Simulation summary

Rb2Zn3(SeO3)4 (P21/c)
functional: PBE+D3
a-axis lattice constant: 14.240 Å
unit-cell parameter b: 7.079 Å
c: 14.701 Å
lattice parameter β: 93.89 deg

BaV2O6·H2O (No. 19)
functional: SCAN
bulk modulus B0: 35 GPa

WTe2 (Pmn21)
functional: LDA
remark: the same as without the splitting, since it is a metal in LDA
highest vibrational frequency at Γ including longitudinal-transverse optical splitting: 239 cm-1

Gd(NO3)(OH)2 (P21), on the r2SCAN+rVV10 structure
functional: r2SCANh
computed minimum vertical gap between the valence and conduction bands: 5.17 eV

brannerite-type magnesium metavanadate
functional: HSE06
remark: it relaxed far from the starting structure
V/N: 13.2 Å^3/atom
measured: volume 11.28 Å³/atom (diffraction)

blue vitriol (CuSO4·5H2O)
functional: LDA
a-axis lattice constant: 5.837 Å
unit-cell parameter b: 5.872 Å
c: 10.429 Å
angle between the b and c axes: 77.19 deg
lattice parameter β: 82.43 deg
γ: 72.76 deg
measured: a = 5.968, b = 6.096, c = 10.637 Å (single crystal, 100 K, single-crystal X-ray diffraction, on the paper's own axes)

tungsten (W)
functional: SCAN
a-axis lattice constant: 3.149 Å
measured: a = 3.16 Å (powder, Debye-Scherrer X-ray diffraction)

BaEr2ZnO5 (No. 62)
functional: r2SCAN0
a-axis lattice constant: 12.168 Å
unit-cell parameter b: 5.637 Å
c: 6.973 Å
measured: a = 12.298, b = 5.694, c = 7.045 Å (diffraction, on the paper's own axes)

ilmenite-type sodium bismuthate
functional: MS2
computed band gap: 1.57 eV
measured: optical gap 2.6 eV (at an unstated temperature)

FeTe2O5Br (No. 14)
functional: PBE
remark: in its own antiferromagnetic order
magnetic moment per atom: 0.00 μB/atom

CsCu2I3 (No. 63)
functional: B3LYP
remark: it relaxed far from the starting structure
V/N: 41.9 Å^3/atom
measured: volume 35.30 Å³/atom (diffraction)

europium(II) fluoride (EuF2) (No. 225)
functional: PBE0
remark: in its own antiferromagnetic order
magnetic moment per atom: 0.00 μB/atom